DFT results

Formula; Symmetry; Theory; Remark; Result; experiment
Sn4Zn4Ca3Ba; No. 8; GGA-PBEsol; -; "D_calc 5.608 g cm⁻³; mean nearest-neighbour distance 2.857 Å; unit cell dimension a 17.56 Å; b 4.674 Å; c-axis lattice parameter 8.069 Å; cell angle beta (conventional cell) 117.3 deg"; -
Mg2OS; No. 122; r²SCAN; -; "D_calc 2.463 g cm⁻³; mean nearest-neighbour distance 2.110 Å; unit cell dimension a 5.193 Å; c-axis lattice parameter 9.666 Å; mean interatomic distance between magnesium and its 4 nearest neighbouring atoms 2.218 Å"; -
V3SiGe5; No. 5; r²SCAN; -; "D_calc 7.124 g cm⁻³; mean nearest-neighbour distance 2.548 Å; unit cell dimension a 4.735 Å; b 8.209 Å; c-axis lattice parameter 6.525 Å; cell angle beta (conventional cell) 90.01 deg"; -
In2Ba3As2P2; No. 8; r²SCAN; -; "D_calc 5.077 g cm⁻³; mean nearest-neighbour distance 2.796 Å; unit cell dimension a 14.94 Å; b 4.432 Å; c-axis lattice parameter 10.20 Å; cell angle beta (conventional cell) 124.2 deg"; -
nickel(II) pyrovanadate; No. 15; r²SCAN; not the ground state; "D_calc 3.834 g cm⁻³; mean nearest-neighbour distance 1.740 Å; unit cell dimension a 7.523 Å; b 8.085 Å; c-axis lattice parameter 10.13 Å; cell angle beta (conventional cell) 111.4 deg"; -
Al2In4B2SbAs7; No. 8; r²SCAN; -; "D_calc 5.158 g cm⁻³; mean nearest-neighbour distance 2.344 Å; unit cell dimension a 14.19 Å; b 8.052 Å; c-axis lattice parameter 8.077 Å; cell angle beta (conventional cell) 124.5 deg"; -
Cu2C2N2SeS; No. 8; HSE; -; "D_calc 3.152 g cm⁻³; mean nearest-neighbour distance 1.496 Å; unit cell dimension a 23.17 Å; b 3.988 Å; c-axis lattice parameter 6.924 Å; cell angle beta (conventional cell) 107.1 deg"; -
Cu2ZnGeSe4; I-4; r²SCAN; -; "D_calc 5.534 g cm⁻³; mean nearest-neighbour distance 2.407 Å; unit cell dimension a 5.602 Å; c-axis lattice parameter 11.11 Å; mean interatomic distance between selenium and its 4 nearest neighbouring atoms 2.419 Å"; "a = 5.61 Å (X-ray diffraction); Cu2ZnGeSe4 (tetragonal): density = 5.52 g/cm³ (calculated from X-ray cell)"
NbTaPbBaO6; No. 139; r²SCAN; -; "D_calc 8.732 g cm⁻³; mean nearest-neighbour distance 2.193 Å; unit cell dimension a 5.768 Å; c-axis lattice parameter 16.34 Å; mean interatomic distance between tantalum and its 6 nearest neighbouring atoms 2.024 Å; mean interatomic distance between niobium and its 6 nearest neighbouring atoms 2.056 Å"; -
Al4TeS5; Imm2; HSE; -; "D_calc 2.639 g cm⁻³; mean nearest-neighbour distance 2.281 Å; unit cell dimension a 6.773 Å; b 7.071 Å; c-axis lattice parameter 10.40 Å; mean interatomic distance between sulfur and its 2 nearest neighbouring atoms 2.274 Å"; -
SnZr2Pb3O9; No. 8; r²SCAN; -; "D_calc 8.180 g cm⁻³; mean nearest-neighbour distance 2.116 Å; unit cell dimension a 10.27 Å; b 5.860 Å; c-axis lattice parameter 7.196 Å; cell angle beta (conventional cell) 90.60 deg"; -
TiHfCo12Si8; No. 187; r²SCAN; -; "D_calc 7.616 g cm⁻³; mean nearest-neighbour distance 2.282 Å; unit cell dimension a 6.460 Å; c-axis lattice parameter 6.988 Å; mean interatomic distance between titanium and its 12 nearest neighbouring atoms 2.819 Å; mean interatomic distance between hafnium and its 12 nearest neighbouring atoms 2.834 Å"; -
Sr2AsBr; No. 141; HSE; -; "D_calc 4.154 g cm⁻³; mean nearest-neighbour distance 3.071 Å; unit cell dimension a 6.294 Å; c-axis lattice parameter 13.32 Å; mean interatomic distance between arsenic and its 6 nearest neighbouring atoms 3.120 Å"; -
Be2SiGePSbAs2; No. 1; r²SCAN; -; "D_calc 4.357 g cm⁻³; mean nearest-neighbour distance 2.266 Å; unit cell dimension a 6.629 Å; b 6.660 Å; c-axis lattice parameter 7.693 Å; mean interatomic distance between germanium and its 4 nearest neighbouring atoms 2.471 Å"; -
Mg4Hg2SSe5; No. 8; HSE; -; "D_calc 4.796 g cm⁻³; mean nearest-neighbour distance 2.549 Å; unit cell dimension a 14.05 Å; b 4.244 Å; c-axis lattice parameter 11.89 Å; cell angle beta (conventional cell) 115.3 deg"; -
Ru2Ta; No. 227; GGA-PBEsol; -; "D_calc 14.04 g cm⁻³; mean nearest-neighbour distance 2.666 Å; unit cell dimension a 7.129 Å; mean interatomic distance between ruthenium and its 6 nearest neighbouring atoms 2.521 Å"; -
W5Al6; Cmmm; r²SCAN; -; "D_calc 10.81 g cm⁻³; mean nearest-neighbour distance 2.589 Å; unit cell dimension a 4.417 Å; b 27.97 Å; c-axis lattice parameter 2.689 Å; mean interatomic distance between tungsten and its 13 nearest neighbouring atoms 2.838 Å"; -
W3IrO8; No. 71; r²SCAN; -; "D_calc 10.73 g cm⁻³; mean nearest-neighbour distance 1.982 Å; unit cell dimension a 5.647 Å; b 6.881 Å; c-axis lattice parameter 6.942 Å; mean interatomic distance between iridium and its 6 nearest neighbouring atoms 2.052 Å"; -
RhWMoTi3; No. 139; r²SCAN; -; "D_calc 9.430 g cm⁻³; mean nearest-neighbour distance 2.715 Å; unit cell dimension a 4.421 Å; c-axis lattice parameter 18.96 Å; mean interatomic distance between molybdenum and its 8 nearest neighbouring atoms 2.720 Å; mean interatomic distance between tungsten and its 8 nearest neighbouring atoms 2.720 Å"; -
TiMo2Ta3Nb6; No. 71; r²SCAN; -; "D_calc 10.62 g cm⁻³; mean nearest-neighbour distance 2.807 Å; unit cell dimension a 4.607 Å; b 6.546 Å; c-axis lattice parameter 13.90 Å; mean interatomic distance between molybdenum and its 8 nearest neighbouring atoms 2.812 Å"; -
In3Au2Mg3Ge; No. 8; GGA-PBEsol; -; "D_calc 7.643 g cm⁻³; mean nearest-neighbour distance 2.743 Å; unit cell dimension a 12.35 Å; b 4.061 Å; c-axis lattice parameter 9.022 Å; cell angle beta (conventional cell) 121.9 deg"; -
SnCd2SeS3; No. 1; HSE; -; "D_calc 4.563 g cm⁻³; mean nearest-neighbour distance 2.467 Å; unit cell dimension a 5.669 Å; b 5.722 Å; c-axis lattice parameter 7.011 Å; mean interatomic distance between selenium and its 3 nearest neighbouring atoms 2.620 Å"; -
Sn2ScLa3Sr2O12; No. 146; HSE; -; "D_calc 6.032 g cm⁻³; mean nearest-neighbour distance 2.156 Å; unit cell dimension a 5.826 Å; c-axis lattice parameter 29.96 Å; mean interatomic distance between lanthanum and its 6 nearest neighbouring atoms 2.452 Å; mean interatomic distance between scandium and its 6 nearest neighbouring atoms 2.116 Å"; -
Bi3SbSi6S18; No. 143; HSE; -; "D_calc 3.267 g cm⁻³; mean nearest-neighbour distance 2.179 Å; unit cell dimension a 8.480 Å; c-axis lattice parameter 12.20 Å; mean interatomic distance between bismuth and its 3 nearest neighbouring atoms 2.587 Å; mean interatomic distance between antimony and its 3 nearest neighbouring atoms 2.473 Å"; -